DFT results

LaNiC2 (Amm2)
functional: HSE06+D3
lattice constant a: 3.896 Å
lattice constant b: 4.494 Å
lattice constant c: 6.077 Å
observed: a = 3.956, b = 4.563, c = 6.204 Å (on the paper's own axes)

CeSn3 (Pm-3m)
functional: optB88-vdW
remark: in its own antiferromagnetic order
net moment: 0.0 μB/atom

1T-ZrS2 (P-3m1)
functional: PET-OMATPES (a learned potential that was trained on r2SCAN), at its own relaxed structure and not DFT's
volume: 24 Å³/atom

θ-CuAl2 (I4/mcm)
functional: rev-vdW-DF2
lattice constant a: 6.065 Å
lattice constant c: 4.824 Å
observed: a = 6.07, c = 4.87 Å (θ (tetragonal), precipitate in Al alloy matrix)

BiTeCl (P63mc, no. 186), on the r2SCAN+rVV10 structure
functional: CAM-B3LYP
calculated least direct gap: 4.14 eV
observed: band gap 0.77 eV (an absorption edge that doping may raise slightly, at 5 K, by infrared transmission, on thin flakes)

Cs2AgBiBr6 (Fm-3m)
functional: revTPSS
elastic constant C33: 37.6 GPa
elastic constant C44: 7.0 GPa
elastic constant C66: 7.0 GPa
observed: C44 10.1 GPa (single crystal, 293 K, Brillouin light scattering)

CsTi3Bi5 (P6/mmm)
functional: rVV10
volume: 31 Å³/atom

rutile GeO2 (P42/mnm, no. 136)
functional: r2SCAN
bulk modulus: 252 GPa
observed: bulk modulus 258 GPa (rutile, K' fixed at 7)

Zn2Te3O8 (C2/c, no. 15)
functional: r2SCAN
electronic permittivity: 4.06

rock-salt PbSe (Fm-3m), on the r2SCAN+rVV10 structure
functional: CAM-B3LYP
calculated least direct gap: 2.94 eV
observed: smallest direct gap 0.29 eV (rocksalt, 300 K, direct)

Pd2Si (P-62m)
functional: r2SCAN+D3
lattice constant a: 6.446 Å
lattice constant c: 3.468 Å
observed: a = 6.496 Å (Fe2P type (C22), Pd-rich limit)

δ-AlO2H (Pmn21, no. 31)
functional: rVV10
volume: 7 Å³/atom
observed: volume 7.05 Å³/atom (diffraction)

Ba3V2O8 (R-3m), on the r2SCAN structure
functional: DD-r2SCANH with spin-orbit coupling
calculated band gap: 6.7 eV
observed: band gap 3.8 eV (powder, diffuse reflectance)

RhSb3 (Im-3, no. 204)
functional: HSE06
calculated least direct gap: 0.17 eV

alpha′-V2NaO5
functional: revPBE
static permittivity: 11
observed: static permittivity 15 (single crystal, along b, far-infrared interference fringes at 1.2 THz)

K2Si4O9 (P63/m, no. 176)
functional: rev-vdW-DF2
energy of formation: -2.8 eV/atom
observed: K2Si4O9 (phase not stated): formation enthalpy -4315.8 kJ/mol (298 K)

GaDy4SbS9 (Aea2, no. 41), on the r2SCAN structure
functional: r2SCAN0
remark: 4f levels left out
calculated least direct gap: 4.09 eV
observed: band gap 2.58 eV (orthorhombic)

zinc-blende CdS (F-43m)
functional: r2SCAN0
bulk modulus: 64 GPa
observed: CdS (hexagonal, P63mc): bulk modulus 61.4 GPa (single crystal, 293 K, Reuss value from single-crystal elastic constants)

chalcopyrite SnCdAs2
functional: r2SCAN
volume: 28 Å³/atom

SmScO3 (Pnma)
functional: PBE+D3
isotropic shear modulus: 84.9 GPa
isotropic Young's modulus: 218 GPa
isotropic Poisson's ratio: 0.285
elastic constant C11: 300 GPa
elastic constant C12: 116 GPa
elastic constant C13: 126 GPa

rock-salt TiC (Fm-3m)
functional: PBEsol
bulk modulus: 268 GPa
observed: bulk modulus 242 GPa (rock-salt)

η-carbide-type Ni2Ti4O
functional: PBE
remark: in its own antiferromagnetic order
net moment: 0.0 μB/atom

magnesite (MgCO3) (R-3c)
functional: PBE
electronic permittivity: 2.76

NiB (Cmcm, no. 63)
functional: PBE0
lattice constant a: 2.874 Å
lattice constant b: 7.334 Å
lattice constant c: 2.970 Å
observed: a = 2.93 Å (oC8, on the paper's own axes)